Calculated properties

r²SCAN-L predicts that ZrAl3-type Pd₃In (+1.5% uniaxial strain along [001]) has a calculated bandgap energy of 0.00 eV.
r²SCAN gives KAg₃HfTe₄ in P4̄3m a formation energy per atom of -0.60 eV atom⁻¹.
PET-OMat-S (machine-learned potential) gives AlBiSe in Pnma (remark: without LO-TO splitting) a highest-frequency Γ mode without LO–TO splitting of 332 cm^-1.
HSE06+D3 gives In₂Ga₄TeS₃Se₂ in Cm (+3% shear strain between [010] and [001]) a calculated minimum direct energy gap of 1.974 eV, a ΔE vs. the undeformed cell of 0.787 meV per atom and a tangential stress of 0.309 GPa.
r²SCAN gives SrCuF₆ in R3̄m a calculated bandgap energy of 0.00 eV.
GGA-PBEsol predicts that RuCuZn₂ in R3̄m has a V/N of 13.0 Å³ per atom.
GGA-PBEsol gives CsO₂Cl in Cmcm (-3% biaxial strain in the (100) plane) a V/N of 22.1 Å³ per atom.
BEEF-vdW predicts that Sr₂Co₃O₅ in Immm has a density of states N(E) averaged over approximately E_F ± 0.2 eV of 0.778 states/eV per atom, a spin polarization around the Fermi energy of -66.45 % and a highest spin moment of any atom of 2.231 μB.
rVV10 gives CS2 in Pnma (remark: without LO-TO splitting) a highest-frequency Γ mode without LO–TO splitting of 1499 cm^-1. Measurements on CS2 (Cmce) find a highest zone-centre phonon of 1530 cm⁻¹ (ATR infrared).
MACE-MPA-0 (machine-learned potential) predicts that CsLiTlBi in R3m has a lowest zone-centre optic mode frequency (negative when imaginary) of 41.57 cm^-1.
r²SCAN predicts that Pt3ZrO in Pm-3m has a density of 14.54 g cm⁻³, a mean NN distance of 2.324 angstrom, a cell parameter a of 4.292 angstrom and a mean Pt-site bond distance (CN = 2) of 2.146 angstrom.
HISS predicts that C2N2O6S2 in C2/c (remark: doubtful) has an effective mass of electrons of 4.27 m_e.
rev-vdW-DF2 predicts that MnBr₃ in R3̄ (spins ferromagnetic) has a net magnetization of 1.00 μB per atom.
MACE-MPA-0 (machine-learned potential) predicts that AuCu₂Al in P4/mmm has a formation energy per atom of -0.22 eV atom⁻¹.
PET-OMat-S (machine-learned potential) gives Cu₂GeSe₃ in Cc (-1% uniaxial strain along [100]) a V/N of 22.2 Å³ per atom. Measurements on unstrained Cu2GeSe3 (Cc) find a volume of 21.48 Å³/atom (293 K, diffraction).
WC gives bcc Fe in Im-3m (-2.4% uniaxial strain along [111]) a calculated bandgap energy of 0.00 eV. In the lab, unstrained Fe (Im-3m) shows a band gap of 0 eV (a metal, no gap).